First-principles data

SbP (R3m) by r²SCAN+D4 -> cell volume per atom 23.1 Å3/atom
bcc Bi by r²SCAN+rVV10 -> cell volume per atom 30.6 Å3/atom; vs expt.: Bi (R-3m): volume = 35.39 Å³/atom (diffraction)
TmB2C2 (P4/mbm) by DFT-r2SCAN -> cell volume per atom 9.8 Å3/atom; vs expt.: volume = 9.86 Å³/atom (diffraction)
Y8InSe4 (I4/m) by DFT-r2SCAN -> cell volume per atom 27.5 Å3/atom
Sr4MoO6 (R-3c) by DFT-r2SCAN -> cell volume per atom 15.1 Å3/atom
BaPt (Cmcm) by DFT-r2SCAN -> cell volume per atom 29.6 Å3/atom; vs expt.: BaPt (P63/mmc): volume = 30.01 Å³/atom (293 K, diffraction)
CoAl2O4 spinel by DFT-r2SCAN -> cell volume per atom 9.5 Å3/atom
LuMoO4 (P2/c) by r²SCANh -> cell volume per atom 11.6 Å3/atom
Ga8O5(BO4)(BO3)3 (Cm) by DFT-HSE06 -> cell volume per atom 11.3 Å3/atom
BaPdGe (P213) by DFT-r2SCAN -> cell volume per atom 26.3 Å3/atom
Ta3Te2 (I4/mmm) by vdW-DF3-opt2 -> cell volume per atom 22.2 Å3/atom
KLiTe (P4/nmm) by HSE06+D3 -> cell volume per atom 27.3 Å3/atom; vs expt.: volume = 30.12 Å³/atom (diffraction)
Sc4P3S (Cmmm) by DFT-r2SCAN -> cell volume per atom 18.5 Å3/atom
BaCu3Se3 (Pm-3n) by DFT-r2SCAN -> cell volume per atom 22.2 Å3/atom
Pd5In2 (Ibam) by DFT-r2SCAN -> cell volume per atom 16.8 Å3/atom
Ta5W5Mo2 (P4/mmm) by DFT-r2SCAN -> cell volume per atom 16.6 Å3/atom
C2N2 (Pbca) by r²SCAN+rVV10 -> cell volume per atom 15.9 Å3/atom
BiSeCl (Pnma) by HSE06+D3 -> cell volume per atom 25.1 Å3/atom
ZrCu2Si2 (I4/mmm) by DFT-r2SCAN -> cell volume per atom 14.2 Å3/atom
ZnBeTe2 (P-4m2) by HSEsol -> cell volume per atom 24.8 Å3/atom
Y5In2O2 (Imma) by DFT-r2SCAN -> cell volume per atom 23.7 Å3/atom
ZrGeSi (C2/c) by DFT-r2SCAN -> cell volume per atom 17.3 Å3/atom
AuGaSn (P-6m2) by DFT-r2SCAN -> cell volume per atom 21.3 Å3/atom
Ga2GeTe (P-4m2) by r²SCAN+rVV10 -> cell volume per atom 26.1 Å3/atom
PbAu3O6 (R-3) by DFT-r2SCAN -> cell volume per atom 14.0 Å3/atom
arsenopyrite-type RhSb2 by DFT-r2SCAN -> cell volume per atom 22.2 Å3/atom; vs expt.: volume = 21.58 Å³/atom (diffraction)
Sm-type Tb by optB86b-vdW -> cell volume per atom 30.6 Å3/atom; vs expt.: Tb (P63/mmc): volume = 31.97 Å³/atom (diffraction)
CsAgZrTe3 (P21/m) by r²SCAN+rVV10 -> cell volume per atom 34.0 Å3/atom
BaSrHfZrO6 (F-43m) by r²SCAN+rVV10 -> cell volume per atom 14.3 Å3/atom
stannite Cu2ZnGeS4 (I-42m) by DFT-HSE06 -> cell volume per atom 18.9 Å3/atom
Bi2SbTe3 (P-3m1) by r²SCAN+D4 -> cell volume per atom 34.5 Å3/atom
Y5GaSn2 (I4/mcm) by DFT-r2SCAN -> cell volume per atom 27.4 Å3/atom